Calculations on Cd2ZnS2Se [P3m1] (at 6 GPa) with LDA (remark: without LO-TO splitting) yield a maximum zone-center phonon frequency (no LO-TO splitting) of 352 cm-1. Calculations on strontium zinc oxide [Cmcm, no. 63] with HSE06 yield a calculated band gap of 3.8 eV. Measurements on SrZnO2 (Pnma) find a band gap of 3.95 eV (nanostructure, optical absorption edge). With PET-OMAD-S (machine-learned potential), we obtain for Nb2Mo5 [C2/m] (-3% biaxial strain in the (001) plane) an energy difference ΔE with respect to the unstrained lattice of 35.48 meV atom⁻¹ and an avg. in-plane stress (+ = tension) of -12.46 GPa. With HSE06, we obtain for the magnesium cadmium mercury selenide Mg₄CdHgSe₆ [P1, no. 1] a CBM effective mass of 0.19 m_0. Calculations on intermetallic Zr₂TiCo₃Cu₆ [Cmcm, no. 63] with SevenNet-l3i5 (machine-learned potential) yield an isotropic shear modulus μ (Hill approximation) of 28.64 GPa, an E_Hill of 80.94 GPa, a Γ-point frequency of the computational cell's topmost phonon branch of 265.3 cm-1, a relative energy E_rel (reference: Fmmm ordering) of -5.491 meV atom⁻¹, a Poisson's ratio νH in the Hill approximation of 0.413 and a polycrystalline longitudinal sound velocity of 4.869 km/s. Calculations on xenon tetrafluoride [I4/m, no. 87] (pressure: 4 GPa) with optB86b-vdW yield a calculated minimum vertical band gap of 3.156 eV. Calculations on alpha-N [Pa-3] with TASK (remark: doubtful) yield a hole effective mass mh* harmonically averaged over directions of 9.330 m_0. Calculations on Mn3WO6 [R-3] (-1% uniaxial strain along [11-20]) with PBEsol (remark: not the ground state) yield an atomic volume of 12 Å³ per atom. When unstrained Mn3WO6 (R-3) is measured, the volume is 11.96 Å³/atom (diffraction). With HSE06+D3, we obtain for tungsten hexachloride [R-3, no. 148] (+4.5% shear, axes [1-100] and [11-20]) an average nearest-neighbor distance of 2.280 Å, a smallest first-neighbour distance of chlorine of 2.279 Å and a maximum first-shell bond length around chlorine of 2.281 Å. Calculations on beta-NaFeO2-type zinc germanium nitride with HSE06 yield a calculated minimum vertical band gap of 3.258 eV. In experiments on it, the band gap is 3.2 eV (powder, diffuse reflectance at room temperature). Calculations on the niobium molybdenum nitride NbMoN₂ [R-3m, no. 166] (pressure: 6 GPa) with PBEsol yield a density of states within about 0.2 eV of the Fermi energy of 0.624 states/eV per atom and a mean Fermi velocity ⟨vF⟩ of 5.650 10⁵ m/s. Calculations on intermetallic RePd₅ [Cmmm, no. 65] with PET-OMat-S (machine-learned potential) yield an atomic volume of 15 Å³ per atom. With PBEsol, we obtain for the vanadium gold aluminum silicide V₄AuAlSi₂ [P-6m2, no. 187] a density of states within about 0.2 eV of the Fermi energy of 0.779 states/eV per atom, an isotropic shear modulus μ (Hill approximation) of 42.08 GPa, an E_Hill of 114.6 GPa, a C11 of 157.2 GPa, a C12 of 117.0 GPa and a C13 of 125.9 GPa. Calculations on CdAl2O4 [P-42m] (on the lattice of CdGa2O4) with HSE06 yield a C33 of 148.0 GPa, a C44 of 43.37 GPa, a Poisson's ratio νH in the Hill approximation of 0.269, a polycrystalline longitudinal sound velocity of 6.237 km/s, an aggregate shear-wave velocity VS of 3.504 km/s and a ΘD (elastic) of 479.0 K. Calculations on Au3Cu2 [P-3m1] (+3.6% uniaxial strain along [11-20]) with MS2 yield a density of states within about 0.2 eV of the Fermi energy of 0.306 states/eV per atom. Calculations on the iron palladium sulfide FePdS₂ [P-6m2, no. 187] (pressure: 8 GPa) with PET-OMat-S (machine-learned potential) yield an atomic volume of 14 Å³ per atom. With r2SCAN, we obtain for TaV5Rh2 [P-4m2] (+2% biaxial strain in the (001) plane) an εzz (z normal to the (001) plane) of -1.130 %. With r2SCAN+rVV10, we obtain for MoPt₂Se₅Te [P3m1, no. 156] an isotropic shear modulus μ (Hill approximation) of 25.06 GPa, an E_Hill of 62.50 GPa, a C11 of 142.0 GPa, a C12 of 41.88 GPa, a C13 of 24.72 GPa and a C33 of 27.51 GPa. With r2SCAN, we obtain for the aluminum indium phosphide AlIn₅P₆ [P31m, no. 157] a ΔHf of -0.4 eV/atom. Calculations on LiSc2NbO6 [P21/c] with r2SCAN yield a CBM effective mass of 1.43 m_0. With r2SCAN+D3(BJ), we obtain for C₃F₃BrN₂S₃ [P2₁/m, no. 11] (in the unit cell of C₃H₃BrN₂S₃) (remark: doubtful) a hole effective mass mh* harmonically averaged over directions of 1.945 m_0. Calculations on zincblende gallium(III) nitride [F-43m, no. 216] with PBEsol yield a bulk elastic modulus of 188 GPa. Experimentally, GaN (wurtzite, P63mc) has a bulk modulus of 195 GPa. Calculations on intermetallic MoRu₄Cu [I422, no. 97] (in the unit cell of MoCo₄Cu) with HSE06 yield a density of states within about 0.2 eV of the Fermi energy of 0.735 states/eV per atom. Calculations on the calcium zirconium nitride Ca₂Zr₂N₅ [P4/mmm, no. 123] with r2SCAN yield an atomic volume of 15 Å³ per atom. Calculations on the hafnium iridium iron boride HfIrFeB₂ [I-4m2, no. 119] with RPA@PBEsol (remark: doubtful: it includes the strain energy of another functional's geometry) yield a ΔHf of -0.6 eV/atom. With r2SCAN+rVV10, we obtain for the palladium tin selenide PdSnSe₃ [C2/m, no. 12] a unit-cell edge length a of 15.36 Å, a b-axis length of 3.759 Å, a unit-cell parameter c of 9.604 Å, a ρ_calc of 5.785 g/cm3, an average nearest-neighbor distance of 2.495 Å and a lattice parameter β (conventional cell) of 107.0 degrees. Calculations on CoPd4 [I4/mmm] (spins parallel) with BEEF-vdW yield a calculated band gap of 0.0 eV. Calculations on ScGe₂SbTe₅ [P3m1, no. 156] (+2% isotropic strain within the (0001) plane) with rev-vdW-DF2 yield an energy difference ΔE with respect to the unstrained lattice of 5.554 meV atom⁻¹ and an avg. in-plane stress (+ = tension) of 1.513 GPa. Calculations on Ba₂Cu₂BiSbF₂ [P4mm, no. 99] with LAK yield a density of states within about 0.2 eV of the Fermi energy of 0.347 states/eV per atom. Calculations on Mo2Ru3IrCo2 [Pmm2] (on the lattice of Ta2Ru3IrCo2) with r2SCAN yield a density of states within about 0.2 eV of the Fermi energy of 0.763 states/eV per atom. With WC, we obtain for the thallium cadmium mercury sulfide Tl₄CdHgS₄ [P2/m, no. 10] a hole effective mass mh* harmonically averaged over directions of 1.016 m_0. With r2SCAN, we obtain for intermetallic NbRuMo₆ [P4/mmm, no. 123] a reflectance at 589 nm of 64.03 %, a real part of the complex refractive index at 589 nm of 3.938 and a real part of the complex refractive index at 193 nm of 0.985.